- MnSeF [P3m1], +2.25% shear strain between [11-20] and [1-100]: MS-PBEl D(E) averaged from about 0.2 eV below to about 0.2 eV above E_F 0.323 states/eV per atom, average Fermi velocity 3.191 10⁵ m/s, spin polarisation of the electronic states near the Fermi level 100 %, maximum site-projected spin moment 4.110 Bohr magnetons
- ordered Ga0.5Al1.5NP [P3m1], +4.5% biaxial strain in the (0001) plane, other dimensions held: MACE-MPA-0 (machine-learned potential) (remark: without LO-TO splitting) maximum zone-center phonon frequency (no LO-TO splitting) 615 cm-1
- Y2In2AlN5 [R-3m], +1.5% shear strain between [0001] and [11-20]: HISS theoretical smallest valence-to-conduction band gap at the same k-point 3.324 eV
- CaTaN2 [R-3m]: r2SCAN formation enthalpy -1.43 eV per atom [experimental value: formation enthalpy = -643.7 kJ/mol, or -1.668 eV/atom (powder, high-temperature oxide melt drop solution calorimetry)]
- Zr3S2Se4 [P-3m1], -1% biaxial strain in the (0001) plane: rVV10 (remark: doubtful: the gap is so narrow that the bands may be crossed or inverted) theoretical smallest valence-to-conduction band gap at the same k-point 0.594 eV
- Fr2ZnF4 [I4/mmm]: HSE06 (remark: without LO-TO splitting) maximum zone-center phonon frequency (no LO-TO splitting) 396 cm-1
- In4Al2AsSb5 [P3m1], +2% biaxial strain in the (0001) plane: HISS theoretical smallest valence-to-conduction band gap at the same k-point 0.518 eV, strain energy per atom 9.141 meV atom⁻¹, average in-plane stress (σ_xx + σ_yy)/2 (tensile > 0) 2.270 GPa
- CoPtCu10 [C2/m]: HSE06 theoretical band gap E_g 0.00 eV
- YInGaAlP4 [Pm]: BLYP (remark: doubtful: it includes the strain energy of another functional's geometry) formation enthalpy -0.64 eV per atom
- SrBi2O4 [C2/m]: GLLB-SC theoretical band gap E_g 3.78 eV
- Ca3GeO5 [P-43m]: r2SCAN lattice constant a 5.053 Å, D_calc 3.511 g/cc, mean nearest-neighbour distance 2.041 Å [experimental value: Ca3GeO5 (triclinic, P-1): density = 3.55 g/cm³]
- Rb2SiH6 [Fm-3m]: PBEsol mean clamped-ion dielectric constant 3.112, directionally averaged long-wavelength refractive index 1.764, birefringence (n_e − n_o) 0.000
- ordered In0.4Ga0.4Al0.2Sb [I-4m2]: r2SCAN lattice constant a 4.460 Å, unit-cell parameter c 31.58 Å, D_calc 5.313 g/cc, mean nearest-neighbour distance 2.707 Å
- Zr3PtS3Se5 [P3m1]: r2SCAN+rVV10 formation enthalpy -1.37 eV per atom
- Rh2In2Sn [P-3m1], -3% biaxial strain in the (0001) plane: PBEsol D(E) averaged from about 0.2 eV below to about 0.2 eV above E_F 0.394 states/eV per atom, average in-plane stress (σ_xx + σ_yy)/2 (tensile > 0) -6.770 GPa
- ScBi3S6 [R-3]: r2SCAN formation enthalpy -0.85 eV per atom
- Ti2Mo2Ru [I4/mmm]: HSE06 average volume per atom 15.0 A^3/atom
- Ba3Ta2O8 [R-3m]: optB88-vdW theoretical smallest valence-to-conduction band gap at the same k-point 4.607 eV
- HfS2 (hafnium disulfide) [R-3m], +1% uniaxial strain along [0001], other dimensions held: HSE06+D3 mean nearest-neighbour distance 2.533 Å, shortest S–X distance (X in the first shell) 2.533 Å, longest S bond length in the first coordination shell 2.533 Å
- GaNbO4 (gallium niobate) [Cmcm]: r2SCAN+D3(BJ) average volume per atom 12.4 A^3/atom [experimental value: GaNbO4 (C2): volume = 12.59 Å³/atom (diffraction)]
- Mg2SiO4 (magnesium orthosilicate) [P-3m1], +3% biaxial strain in the (0001) plane, other dimensions held: r2SCAN (remark: without LO-TO splitting) maximum zone-center phonon frequency (no LO-TO splitting) 959 cm-1 [experimental value: unstrained Mg2SiO4 (spinel, Fd-3m): highest zone-centre phonon = 837 cm⁻¹ (powder, micro-Raman)]
- defect chalcopyrite magnesium gallium selenide: r2SCAN average volume per atom 25.6 A^3/atom
- SeO2 (selenium dioxide) [Pmc21], +3% uniaxial strain along [010], other dimensions held: HSE06+D3 frequency of the lowest Γ-point optical mode (negative values denote imaginary frequencies) 33.18 cm-1
- TeSe2 [Fdd2]: HISS theoretical smallest valence-to-conduction band gap at the same k-point 1.321 eV
- Sr2ZnCdC4N8 [Amm2]: r2SCAN CBM effective mass 0.85 mₑ
- ordered Mg0.25Hg0.75Te [R3m]: PBEsol theoretical band gap E_g 0.00 eV
- YCuOSe [P4/nmm]: CAM-B3LYP theoretical band gap E_g 5.53 eV [experimental value: band gap = 2.58 eV (tetragonal layered LaCuOS-type, powder, diffuse reflectance)]
- ordered Mg0.5Zn0.5SnAs2 [I-4]: HSE06 average volume per atom 26.5 A^3/atom
- ZnIn2SiO6 [R3]: HSE06 theoretical smallest valence-to-conduction band gap at the same k-point 3.789 eV
- ordered LiAlSe1.5Te0.5 [C2]: PET-MAD-S 1.6 (machine-learned potential) isotropic shear modulus μ (Hill approximation) 16.54 GPa, VRH-averaged elastic modulus E 42.81 GPa, ν_VRH 0.294, longitudinal acoustic velocity (polycrystalline average) 3.962 km s⁻¹, polycrystalline shear wave velocity 2.139 km s⁻¹, θ_D from the mean sound velocity 243.7 K
- CdTa2O6 [Imm2]: HSE06 D_calc 8.210 g/cc, mean nearest-neighbour distance 1.978 Å, lattice constant a 5.596 Å, lattice parameter b 7.661 Å, unit-cell parameter c 5.381 Å, ⟨d_NN⟩ (Cd site, 5-fold coordination) 2.301 Å
- In4GaAlNP5 [Cm]: r2SCAN0 theoretical band gap E_g 0.79 eV